Computed values

## Au6InSb (P-6m2)
DFT-LDA results
atomic volume: 18.2 A^3/atom

## orthorhombic copper silver vanadium oxide (CuAgV₂O₆) (Immm, no. 71)
r²SCAN results
atomic volume: 9.8 A^3/atom

## orthorhombic intermetallic VMoMn₂Co₁₂ (Imm2, no. 44)
r²SCAN results
remark: doubtful: the cells may be in different spin or electronic states, so their differences needn't come from the stated change
atomic volume: 11.4 A^3/atom

## monoclinic magnesium zinc gallium oxide (MgZn₂Ga₂O₆) (Cm, no. 8)
DFT-LDA results
atomic volume: 10.8 A^3/atom

## triclinic intermetallic MnFe₂PtPd₂ (P1̄, no. 2)
GGA-PBEsol results
atomic volume: 13.6 A^3/atom

## orthorhombic intermetallic Hf₃Ru₄Al (Pmmm, no. 47)
GGA-PBEsol results
atomic volume: 15.7 A^3/atom

## rhombohedral ordered YTe₀.₅S₀.₅ (R3m, no. 160)
MACE-MPA-0 (machine-learned potential) results
atomic volume: 25.3 A^3/atom

## Hf3Zr3Ir4Cu2 (C2/m)
r²SCAN results
atomic volume: 17.4 A^3/atom

## Sn2TeSe6 (C2/m)
r2SCAN+D3(BJ) results
atomic volume: 26.9 A^3/atom

## Zr2CoPd3Ge3 (Amm2)
PET-OMat-S (machine-learned potential) results
atomic volume: 16.4 A^3/atom

## hexagonal yttrium fluoroselenide (P6₃/mmc, no. 194)
HSE results
atomic volume: 21.4 A^3/atom
measured: YSeF (Pnma): volume = 21.28 Å³/atom (diffraction)

## tetragonal scandium ruthenium carbide (ScRuC₂) (P4/nmm, no. 129)
SevenNet-0 (machine-learned potential) results
atomic volume: 11.6 A^3/atom

## BaNiSi (Cmce)
GGA-PBEsol results
atomic volume: 23.4 A^3/atom

## triclinic SnCdZnGeAs₄ (P1, no. 1)
r²SCAN results
atomic volume: 25.3 A^3/atom

## orthorhombic Ca₃SiS (Imma, no. 74)
r²SCAN results
atomic volume: 28.5 A^3/atom

## La4Cs4Se3STe4 (R3m)
GGA-PBEsol results
atomic volume: 37.7 A^3/atom

## monoclinic potassium tin iodide (K₂SnI₆) (P2₁/c, no. 14)
GGA-PBEsol results
atomic volume: 40.0 A^3/atom

## TaNb7 (I4/mmm)
GGA-PBEsol results
atomic volume: 17.5 A^3/atom

## Ru6Cu2IrCo6 (Cm)
GGA-PBEsol results
remark: not the ground state
atomic volume: 12.1 A^3/atom

## orthorhombic B₂NP (Pmn2₁, no. 31)
r²SCAN results
atomic volume: 8.7 A^3/atom

## Ta3WRu2 (Imma)
r2SCAN+D3(BJ)-ATM results
atomic volume: 15.9 A^3/atom

## monoclinic intermetallic ScPtAg (P2₁/m, no. 11)
HSE results
atomic volume: 18.1 A^3/atom

## hexagonal platinum telluride (Pt₂Te) (P6₃/mmc, no. 194)
GGA-PBEsol results
atomic volume: 19.2 A^3/atom

## Ca4Pd3AuAl4Ge4 (R3m)
GGA-PBEsol results
atomic volume: 20.7 A^3/atom

## BiSb5Te8 (Immm)
HSE results
atomic volume: 33.5 A^3/atom

## tetragonal intermetallic BaIrPdIn₂ (P4/nmm, no. 129)
PET-OMat-S (machine-learned potential) results
atomic volume: 24.8 A^3/atom

## monoclinic PbRb₂Ge₂Se₄ (C2/m, no. 12)
PET-OMat-S (machine-learned potential) results
atomic volume: 31.4 A^3/atom

## tetragonal BeNa₂GeSe₄ (I4̄, no. 82)
HSE03 results
atomic volume: 24.4 A^3/atom

## Nb3W6Ta2Mo (Immm)
GGA-PBEsol results
atomic volume: 16.3 A^3/atom

## monoclinic indium gallium aluminum antimonide (InGa₂Al₂Sb₅) (Cm, no. 8)
r²SCAN results
atomic volume: 30.3 A^3/atom

## monoclinic scandium sulfide (Sc₅S₂) (C2/c, no. 15)
SevenNet-0 (machine-learned potential) results
atomic volume: 19.5 A^3/atom

## TiRh2Sn (Immm)
GGA-PBEsol results
atomic volume: 15.3 A^3/atom